Crystal, Space group, Case, Theory, Remark, Result, lab value
cadmium(II) sulfide (CdS), "F-43m, no. 216", cell parameters taken from CdSe, PET-OMAD-S (machine-learned potential), -, modulus of rigidity (Hill average) 18.62 GPa; Young's modulus E in the Hill approximation 46.91 GPa; single-crystal elastic constant C11 48.51 GPa; single-crystal elastic constant C12 24.58 GPa; single-crystal elastic constant C44 25.04 GPa; Poisson's ratio (Voigt–Reuss–Hill average) 0.260, "unstrained CdS (P63mc): Young's modulus = 45 GPa, Poisson's ratio = 0.38; unstrained CdS (hexagonal, P63mc): shear modulus = 15 GPa (polycrystal, 293 K)"
InAg, "Pm-3m, no. 221", -, PBEsol+D3(BJ), -, cell volume per atom 18.8 Å³/atom, -
ZrHf2CN2, "Imm2, no. 44", -, LDA, -, DOS within ~0.2 eV of EF 0.269 states/eV per atom, -
Ni6CoPt, "P4/mmm, no. 123", -, PBEsol, -, DOS within ~0.2 eV of EF 1.457 states/eV per atom; spin polarization around the Fermi energy -71.59 %; maximum spin magnetic moment on a single atom 1.770 μB, -
vacancy-ordered double perovskite Rb2SnBr6, Fm-3m, -, PBE, -, calculated density 3.839 g/cm3; avg. NN distance rNN 2.928 Å; unit-cell parameter a 11.00 Å; first-shell ⟨d⟩ at the Br site 2.653 Å, "a = 10.577 Å (single crystal, 101 K, single-crystal X-ray diffraction)"
thallium arsenic selenide (Tl3AsSe3), "R3m, no. 160", under an applied pressure of 3 GPa, GW (G0W0@PBE), -, calculated lowest direct bandgap 0.595 eV, Tl3AsSe3 (R3m) at ambient pressure: band gap = 1.3 eV
PtLa2Si6, "Amm2, no. 38", -1.6% biaxial strain parallel to (001), PBEsol, -, DOS within ~0.2 eV of EF 0.356 states/eV per atom; elastic strain energy 5.773 meV/atom; half-trace of the in-plane stress tensor (compression negative) -2.939 GPa, -
Zr2TiHfS8, "C2/m, no. 12", -, rSCAN, doubtful: it includes the strain energy of another functional's geometry, ΔEf -1.74 eV per atom, -
BST 50/50 (BaSrTi2O6), "I4mm, no. 107", -1.2% biaxial strain parallel to (001), r2SCAN, doubtful, directional harmonic mean hole mass ⟨1/mh*⟩⁻¹ 1.214 m_0, -
TiZrGeSi3, "C2, no. 5", -, PET-MAD-S 1.6 (machine-learned potential), -, lowest zone-center optical phonon frequency (negative if imaginary) 108.1 cm^-1, -
CoC2N2S2, -, sheet, PBE, -, magnetic moment 0.14 Bohr magnetons per atom, -
NaCl-type silver monochloride, -, "+1.5% strain along the [110] axis, no transverse cell relaxation", LDA, doubtful, directional harmonic mean hole mass ⟨1/mh*⟩⁻¹ 0.648 m_0, -
VPd4Si, "Pmmn, no. 59", -, MACE-MPA-0 (machine-learned potential), not the ground state, lowest zone-center optical phonon frequency (negative if imaginary) -67.12 cm^-1, -
Mn4Se3Te, "Pmm2, no. 25", -, r2SCANh, -, magnetic moment 0.00 Bohr magnetons per atom, -
L12 Cu3Au, -, [001] axis strained uniaxially by +2%, CHGNet 0.3.0 (machine-learned potential), -, lowest zone-center optical phonon frequency (negative if imaginary) 85.41 cm^-1, -
Ga4SrBaTe8, "C2, no. 5", [001] axis strained uniaxially by +1.5%, r2SCAN+D3(BJ), -, calculated lowest direct bandgap 0.867 eV, -
FeCo, "R-3m, no. 166", -, WC, -, magnetic moment 0.00 Bohr magnetons per atom, "FeCo (CsCl type (B2), Pm-3m): saturation moment per atom = 2.35 μB (atomically ordered)"
MgCoTi2O6, R3, "+3.6% uniaxial strain along [1-100], other dimensions held", PBE, -, avg. NN distance rNN 1.929 Å; shortest center-to-vertex distance in the O coordination polyhedron 1.881 Å; longest O bond length in the first coordination shell 2.255 Å, -
CdMn3Te4, P-3m1, -, SevenNet-0 (machine-learned potential), not the ground state, ΔEf -0.14 eV per atom, -
gallium(III) antimonide (GaSb), "P6_3mc, no. 186", cell parameters taken from InSb, r2SCAN+D3(BJ), -, modulus of rigidity (Hill average) 25.70 GPa; Young's modulus E in the Hill approximation 52.55 GPa; single-crystal elastic constant C11 55.62 GPa; single-crystal elastic constant C12 3.19 GPa; single-crystal elastic constant C13 -2.43 GPa; single-crystal elastic constant C33 57.18 GPa, "unstrained GaSb (zincblende, F-43m): shear modulus = 35.4 GPa (isotropic polycrystal average), Young's modulus = 88 GPa (isotropic polycrystal average)"
NbTa2P3, "P-6, no. 174", -, PET-OMat-S (machine-learned potential), -, single-crystal elastic constant C44 70.01 GPa; Poisson's ratio (Voigt–Reuss–Hill average) 0.391, -
VWSe4, -, sheet, HSE03, doubtful: this k-mesh is coarse for a metal, work function φ 5.56 eV, -
SnGe2Si5, "P3m1, no. 156", under an applied pressure of 4 GPa, PET-OMat-S (machine-learned potential), -, cell volume per atom 21.7 Å³/atom, -
rock-salt HfN, Fm-3m, at 6 GPa, MACE-MPA-0 (machine-learned potential), -, cell volume per atom 11.4 Å³/atom, HfN (Fm-3m) at ambient pressure: volume = 11.53 Å³/atom (diffraction)
In3ScO6, "R3, no. 146", "(0001) biaxial strain, ε∥ = +3%, ε⊥ = 0", PET-OMat-S (machine-learned potential), -, elastic strain energy 27.03 meV/atom; half-trace of the in-plane stress tensor (compression negative) 10.36 GPa, -
Li2SbOF5, "P3_1, no. 144", -1.6% biaxial strain parallel to (0001), PBE, -, ε⊥ (normal to the (0001) plane) 0.739 %, -
β-lithium orthophosphate, -, +0.75% biaxial strain parallel to (100), PBE, -, calculated lowest direct bandgap 5.938 eV, "unstrained Li3PO4 (γ, Pnma): band gap = 8.0 eV (single crystal)"
WHf3O8, "Pmmm, no. 47", +3% biaxial strain parallel to (001), PBEsol, "doubtful: the average over energy may be far from the value at the Fermi level itself, and can even change the other way", DOS within ~0.4 eV of EF 0.418 states/eV per atom, -
In2PAs, "R3m, no. 160", -, PBEsol, -, unit-cell parameter a 4.231 Å; lattice constant c 41.48 Å; calculated density 5.198 g/cm3; avg. NN distance rNN 2.576 Å, -
Mo2SSe3, "P-6m2, no. 187", -, HSE06, -, calculated bandgap energy 0.86 eV, -
AlGa4AsPSb3, "P1, no. 1", "P1 configuration, 80% heteroatomic pairs", PET-MAD-S 1.6+D3(BJ) (machine-learned potential), -, cell volume per atom 25.3 Å³/atom, -
Nb7TaC4N4, "C2, no. 5", +0.8% biaxial strain parallel to (001), MACE-MPA-0 (machine-learned potential), -, elastic strain energy 1.611 meV/atom; half-trace of the in-plane stress tensor (compression negative) 2.798 GPa, -